First-principles data

formula & space group & system & lab value & method & remark & static dielectric constant ε_0 \\
\hline
BeHgZnS3 & Imm2 & -0.75% biaxial strain in the (100) plane & - & DFT (r2SCAN) & - & 14.4 \\
CaSnS3 & Pnma & - & - & DFT-PBEsol & doubtful & 34.1 \\
ordered CaSi0.5Ge0.5O3 & Fm-3m & - & - & DFT-PBEsol & - & 29.8 \\
Li2TlGaTe4 & I-4 & - & - & DFT (r2SCAN) & - & 11.6 \\
ordered Al0.5In0.5N & P-4m2 & +2% uniaxial deformation along [100] & - & DFT-PBEsol & doubtful & 11.1 \\
CsNa2H3 & Immm & - & - & DFT (r2SCAN) & - & 8.8 \\
ordered Ca0.5Sr0.5S0.5Te0.5 & R3m & - & - & DFT (r2SCAN) & - & 11.4 \\
Ba2La2O2S3 & C2/m & - & - & DFT (r2SCAN) & - & 15.3 \\
SrBeAsH & P3m1 & - & - & DFT-PBEsol & - & 13.7 \\
ordered Ga0.25Al0.5In0.25P0.25As0.75 & Pm & - & - & DFT-PBEsol & doubtful & 13.3 \\
RaCaPd2O6 & P3m1 & - & - & r²SCAN+D3(BJ) & - & 15.0 \\
B4 MgSe & - & biaxial ε_∥ = +1.5%, (11-20) plane & - & DFT (r2SCAN) & - & 6.8 \\
pseudowollastonite-type SrSiO3 & - & biaxial ε_∥ = +3.6%, (001) plane & unstrained SrSiO3 (C2/c): static permittivity = 7 (approximate value) & DFT (r2SCAN) & - & 7.8 \\
HfZr2SiO8 & I-42m & P = 15 GPa & - & DFT (r2SCAN) & - & 18.7 \\
MgCdSnS3 & Cm & - & - & DFT-PBEsol & doubtful & 46.8 \\
Cs2KBr3 & P-3m1 & - & - & DFT-PBEsol & - & 5.7 \\
ordered BeCd0.5Zn0.5Te2 & P3m1 & - & - & DFT (r2SCAN) & - & 9.4 \\
MgCdZnMoO6 & R3 & - & - & r²SCAN+D3(BJ)-ATM & - & 24.3 \\
MgY2F8 & C2/m & - & - & DFT-PBEsol & - & 9.0 \\
Zn2GeO4 & I-42d & at 9 GPa & Zn2GeO4 (R-3) at ambient pressure: static permittivity = 7.02 (polycrystal, infrared dispersion analysis) & DFT (r2SCAN) & - & 11.7 \\
RbTaF6 & Fm-3m & -1% uniaxial strain along [001] & - & DFT-PBEsol & - & 3.6 \\
Ga2SiS & I-42d & +2% uniaxial deformation along [100] & - & r²SCAN+D4 & - & 13.9 \\
ordered Cs0.5Rb0.5CdP & P4mm & - & - & DFT-PBEsol & doubtful & 16.6 \\
ZnIn2SnO6 & R3 & +1.2% uniaxial deformation along [0001] & - & DFT (r2SCAN) & - & 13.6 \\
Ca2WO5 & C2 & - & - & DFT-PBEsol & - & 10.1 \\
LaYO3 & P21/m & - & LaYO3 (Pnma): static permittivity = 29 (film, La2O3 and Y2O3 combined 1:1) & DFT-PBEsol & - & 12.7 \\
CdSiBr6 & R-3 & - & - & DFT (r2SCAN) & - & 16.3 \\
ordered Cs0.5Rb0.5LiZnO2 & C222 & - & - & DFT (r2SCAN) & - & 12.9 \\
YAlO3 & Pnma & -0.8% biaxial strain in the (001) plane & unstrained YAlO3 (Pnma): static permittivity = 15.7 (at 10 GHz) & DFT (r2SCAN) & - & 16.6 \\
CuAl3P2Se2 & P-4m2 & biaxial ε_∥ = +2%, (001) plane & - & DFT (r2SCAN) & doubtful & 9.4 \\
ordered SrLaAgSe2.5S0.5 & C2/m & - & - & DFT (r2SCAN) & - & 15.9 \\
BeCdSe2 & Cm & P = 1.5 GPa & - & DFT-PBEsol & - & 9.9 \\